DFT results

We ran rev-vdW-DF2 on YAg2 in I4/mmm and found that its energy of formation is -0.37 eV per atom. Measurements on it find a formation enthalpy of -79.8 kJ/mol (high-temperature direct synthesis calorimetry).
When CsCl-type AuTm in No. 221 is calculated with rVV10, the energy of formation is -0.90 eV per atom.
When Heusler CuRh₂Sn is calculated with DFT-r2SCAN, the energy of formation is -0.37 eV per atom.
We ran PBE+D3 on CaAl₂Si₂O₇(OH)₂·H₂O in No. 63 and found that its energy of formation is -2.42 eV per atom. When it is measured, the formation enthalpy is -1165.2 kcal/mol for CaAl2Si2O8(H2O)2 (lawsonite, 298 K).